DFT results

HSE06@PBE gives the (010) surface of InGaPAs (Cm) (10.3 Å film) a computed smallest direct gap of 1.565 eV.
PBE+D3(BJ) predicts that Ga substituting for Zn in ZnCl2 (P42/nmc) (1 in 8) has a ΔE_sub of 1.4 eV.
DFT (PBEsol) predicts that the (001) surface of fcc Co (3.5 Å thick) has an average nearest-neighbor distance ⟨dNN⟩ of 2.347 angstrom, a height difference between the highest and lowest nuclei in the film of 1.577 angstrom and a shortest interatomic distance of 2.347 angstrom.
DFT (PBE) gives the (110) surface of stishovite (O2Si) (P42/mnm, #136) (11.9 Å thick) a computed Eg of 3.8 eV. In the lab, bulk O2Si (P42/mnm) shows an optical gap of 8.75 eV (single crystal, 290 K, optical absorption threshold).
DFT (PBEsol) gives ordered Zr0.5Ti0.5Si (Pmn21, #31) (remark: doubtful: it includes the strain energy of another functional's geometry) a ΔHf of -0.9 eV/atom.
PET-MAD-S 1.6 (machine-learned potential) predicts that cubic perovskite CsCdF3 (Pm-3m) has a mean atomic volume of 18 Å^3/atom.
DFT (PBE) gives K5P3Sr2 (I4/mmm, #139) a density of 2.239 g/cm3, an average nearest-neighbor distance ⟨dNN⟩ of 3.320 angstrom, a length of lattice vector a of 5.344 angstrom, a cell length c of 24.09 angstrom and an average distance between Sr and its 4 nearest neighbours of 3.099 angstrom.
PET-OMat-S+D3(BJ) (machine-learned potential) gives a sheet of HfNCl (Pmmn) (2 layers) a cleavage energy Ecl of 0.3 J/m².
WC predicts that neutral V_Cd in stannite-type CdCu2S4Sn (supercell size: 32 atoms) (remark: doubtful: the moment doesn't fit the electron count, so bands are partly filled on this k-mesh) has a net μ_spin per cell of 0.791 μB and a highest spin moment of any atom of 0.045 μB.
DFT (r2SCAN) gives Ge2S6Sn (C2, #5) a conduction-band effective mass of 0.47 m_e.
DFT (PBE) gives the (010) surface of monoclinic Ga2Se3 (5.8 Å thick) an electron affinity of 4.0 eV.
DFT (r2SCAN) predicts that a neutral Si-on-Ge antisite in GeSiO4 (Pmn21) (48-atom cell, from the pure elements) (remark: doubtful: it includes the strain energy of another functional's geometry) has a formation enthalpy of -3.2 eV.
PET-MAD-S 1.6 (machine-learned potential) predicts that neutral Te_Ta in Se2TaTe2Zr (P2/m, #10) (pure-element reservoirs, 24-atom supercell) has a formation enthalpy of 2.9 eV.
DFT (PBE) gives the (001) surface of Pt2Mo-type VNi2 (Immm) (11.3 Å film) (remark: doubtful: it includes the strain energy of another functional's geometry) a γ_surf of 2.7 J/m².
DFT (LDA) predicts that the (010) surface of ordered Zr0.25Hf0.75O2 (Cmmm, #65) (3.5 Å thick) has a γ_surf of 2.3 J/m².
PBE+D3(BJ) predicts that Sb_Sn in SnTe4Zr (P-3m1, #164) (sublattice concentration 1/4) has a length of lattice vector a of 3.990 angstrom, a cell length c of 13.00 angstrom, a doped-site bond distance d_avg, averaged over the 6 nearest neighbours of 2.971 angstrom and a change in average atomic volume of -0.099 %.
PBE+D3(BJ) gives Bi_Te in MoSTe (P-3m1, #164) (sublattice concentration 1/8) a length of lattice vector a of 3.328 angstrom, a cell length c of 12.90 angstrom, a doped-site bond distance d_avg, averaged over the 3 nearest neighbours of 2.864 angstrom and a change in average atomic volume of 0.279 %.
DFT (PBEsol) gives the (10-10) surface of W2Ta (P-3m1) (3.9 Å film) a mean density of states in a window of roughly ±0.2 eV centred on EF of 1.224 states/eV per atom.
DFT (PBE) predicts that C2NbTi (R-3m, #166) has a mean density of states in a window of roughly ±0.2 eV centred on EF of 0.325 states/eV per atom and a mean carrier speed at the Fermi energy of 6.031 10⁵ m/s.
MACE-MPA-0 (machine-learned potential) gives an isolated sheet of ordered GaSe0.5S0.5 (remark: doubtful: the cell and its end members may not have kept one structure) a ΔE_mix vs. isostructural 2D GaSe and 2D GaS of 7.927 meV per atom.
DFT (r2SCAN) predicts that the (11-20) surface of GdKO2 (R-3m, #166) (7.0 Å thick) (remark: doubtful: it includes the strain energy of another functional's geometry) has a γ_surf of 1.1 J/m².
DFT (r2SCAN) predicts that a (001) film of HfO2 (about 10 Å thick) has an electron affinity of 2.0 eV.
PET-OMat-S (machine-learned potential) predicts that Nb_Ti in N3Ti2Zr (P-3m1, #164) (sublattice concentration 1/8) has a ΔE_sub of 1.5 eV.
PW91 predicts that ordered MnGa0.5Al0.5 (Pmmm, #47) (remark: doubtful: it includes the strain energy of another functional's geometry) has a ΔHf of -0.2 eV/atom.